[PBEsol] Ni-Au-Ga compound Ni₂AuGa (P4/mmm, #123): C13 = 166.3 GPa, C33 = 250.9 GPa, C44 = 110.8 GPa, ν (Hill average) = 0.324, speed of sound (longitudinal, polycrystalline) = 4.841 km/s, speed of sound (shear waves, polycrystal) = 2.470 km/s
[HSE06] Co₂B (dicobalt boride) (I4/mcm, #140), -0.8% biaxial strain in the (001) plane (remark: without LO-TO splitting): ω_max(Γ) = 542 cm-1
[PBEsol] ScSbO₃ (C2/m, #12): effective mass of electrons = 0.80 m0
[PBEsol] La-V-Co-Ir compound LaV₂CoIr (Cmcm, #63): E_f = -0.26 eV/atom
[SG4] Pb2SnS3 (Immm), +1.5% biaxial strain in the (010) plane: atomic volume = 25.5 Å^3/atom
[r2SCAN] TiV3C2 (P3m1), on the lattice of TiTa3C2: computed energy gap = 0.00 eV
[PBEsol] Mg₄Si₃GeN₈ (P1, #1), -1.2% uniaxial strain along [010]: wavenumber of the lowest-lying optical phonon at the Brillouin zone centre (negative if imaginary) = 189.8 cm-1, one-third of the trace of the high-frequency dielectric tensor = 4.565, n∞ (orientational average) = 2.136
[HSE06+BSE] ZrSiO4 (F-43m), on the lattice of TiSiO4: binding energy of the lowest Q = 0 exciton = 1.165 eV, index of refraction at 589 nm (excitons included) = 1.604 [experiment: unstrained ZrSiO4 (zircon, I41/amd): refractive index = 1.923 (white light)]
[r²SCAN+D3(BJ)-ATM] HfSnSi₂O₇ (C2, #5): E_f = -2.89 eV/atom
[PBEsol] In₄AsSb₃ (R3m, #160): E_f = -0.09 eV/atom
[r2SCAN] Ca₄N₂BrI (R3̄m, #166): E_f = -1.56 eV/atom
[r2SCAN] SrThRbCsS₄ (P2/m, #10): atomic volume = 31.6 Å^3/atom
[r2SCAN] AlB2-type TaB2 (P6/mmm): near-Fermi-level density of states (DOS, window half-width ≈ 0.4 eV) = 0.326 states/eV per atom, ħω_p (directional average) = 9.340 eV, bare in-plane plasma frequency ωp,ab = 9.196 eV, intraband plasma frequency ωp (E ∥ c) = 9.622 eV, ⟨ρλ⟩ (orientational average) = 5.746 10⁻¹⁶ Ω m², ρλ figure of merit for basal-plane transport = 5.852 10⁻¹⁶ Ω m²
[BEEF-vdW] MgCuF4 (P21/c): highest spin moment of any atom = 0.729 μB
[LDA] tantalum niobium boride (Ta₂NbB₄) (Immm, #71): E_f = -0.82 eV/atom
[PET-OMat-S+D3(BJ) (machine-learned potential)] indium aluminum antimonide (InAl₄Sb₅) (Cm, #8): B0 = 51 GPa
[LDA] La-Ti compound LaTi₃ (Cmmm, #65): near-Fermi-level density of states (DOS, window half-width ≈ 0.2 eV) = 1.391 states/eV per atom
[HSE06] In₂MgSiN₄ (I4̄2m, #121): computed energy gap = 2.45 eV
[HSE06] Nb-Co-Ga compound NbCo₄Ga (F4̄3m, #216): computed energy gap = 0.00 eV
[evGW0@r²SCAN] molybdenum mercury indium fluoride (MoHgInF₆) (P312, #149), on the lattice of MoZnInF6: computed energy gap = 2.59 eV
[r2SCAN] AgInS₂ (silver indium disulfide) (R3m, #160) (remark: without LO-TO splitting): ω_max(Γ) = 334 cm-1
[PBEsol] tantalum molybdenum chromium oxide (TaMo₂CrO₆) (R3, #146) (remark: doubtful): E_f = -1.90 eV/atom
[PBEsol] zirconium titanium cobalt germanide (ZrTi₂Co₆Ge₃) (Immm, #71): B0 = 200 GPa
[PBEsol] wurtzite indium monoantimonide (P6₃mc, #186), +1.5% uniaxial strain along [0001], other dimensions held (remark: without LO-TO splitting): ω_max(Γ) = 172 cm-1 [experiment: unstrained InSb (F-43m): highest zone-centre phonon = 179.5 cm⁻¹ (300 K, THz-TDS and far-FTIR reflectivity)]